First-principles data

rhombohedral GaAlO<sub>3</sub> in R3m, 2D form, 1 ML; LDA; calculated energy gap: 1.50 eV; vs measured: GaAlO3 (alloy, R-3c): band gap = 6.45 eV (film, XPS energy-loss onset)
monoclinic HfSiGeN<sub>4</sub> in Cm; GGA-PBEsol; mixing enthalpy with respect to R3m HfGe<sub>2</sub>N<sub>4</sub> and R3m HfSi<sub>2</sub>N<sub>4</sub>: 24.02 meV per atom
Ba2SrTi3O9 in Pmm2, neutral Ba vacancy, 30-atom cell; GGA-PBE; mean outward relaxation of the nearest neighbours around the defect: 0.030 Å; largest host-atom relaxation distance: 0.133 Å
orthorhombic MnFePdNi in Pmm2, (110) surface, slab thickness = 6.4 Å; GGA-PBEsol; nearest-neighbor distance averaged over all atoms: 2.479 Å; film thickness t from the outermost nuclear positions: 4.519 Å; closest atom–atom distance: 2.410 Å
trigonal AgCrTe<sub>2</sub> in P-3m1; GGA-PBEsol; DOS near E<sub>F</sub> (about ±0.2 eV): 0.291 states/eV per atom; avg. Fermi velocity v<sub>F</sub>: 4.225 10⁵ m/s; spin polarization around the Fermi energy: 60.87 %; maximum spin magnetic moment on a single atom: 3.125 μ_B
HfSnO<sub>4</sub>, thin (010)-oriented layer, film thickness ca. 7 Å, Miller indices {100} referred to the underlying tetragonal lattice; GGA-PBEsol; ionization potential (IP): 7.74 eV
corundum vanadium trioxide in R-3c, (0001) surface, slab thickness = 9.5 Å; optB88-vdW; work function Φ: 3.07 eV; vs measured: V2O3 (R-3c): work function = 4.9 eV (average for clean surface)
1T-stannic selenide, 2D form, 4-layer stack; GGA-PBE; calculated direct band gap: 0.933 eV; vs measured: bulk SnSe2 (P-3m1): smallest direct gap = 1.62 eV (optical measurement)
trigonal SnGe<sub>4</sub>C in P3m1, (11-20) surface, slab thickness = 3.9 Å; r²SCAN; DOS near E<sub>F</sub> (about ±0.2 eV): 0.701 states/eV per atom
monoclinic ordered Sn<sub>0.5</sub>Ge<sub>0.25</sub>Si<sub>0.25</sub>O<sub>2</sub> in C2/m; GGA-PBEsol (remark: doubtful: it includes the strain energy of another functional's geometry); formation energy: -1.95 eV/atom
ilmenite-type ZnSnO3 in R-3; GGA-PBEsol; formation energy: -1.61 eV/atom
hexagonal titanium in P6/mmm; PET-OMat-S (machine-learned potential); atomic volume: 17.1 Å³/atom; vs measured: Ti (P63/mmc): volume = 17.66 Å³/atom (diffraction)
orthorhombic ordered Mg<sub>0.5</sub>Zn<sub>0.5</sub>SnO<sub>3</sub> in Pmc2<sub>1</sub>; GGA-PBE; cell parameter a: 7.889 Å; lattice constant b: 5.349 Å; c-axis length: 5.418 Å; D<sub>calc</sub>: 6.146 g/cc; nearest-neighbor distance averaged over all atoms: 2.046 Å; average distance from Zn to its 4 nearest neighbors: 2.048 Å
trigonal ordered In<sub>0.5</sub>Ga<sub>0.5</sub>Se in P3m1, 2D form, 2-layer stack; PBEsol+D3 (remark: doubtful); electron affinity χ: 4.44 eV
hexagonal TaMo<sub>3</sub>S<sub>8</sub> in P-6m2, Br<sub>S</sub> defect (site 3 of 4), 1/24 substitution; LDA; DOS near E<sub>F</sub> (about ±0.4 eV): 0.326 states/eV per atom
monoclinic SnPtS<sub>4</sub> in P2/m, 2D form, 1 ML; vdW-DF-cx; electron affinity χ: 4.98 eV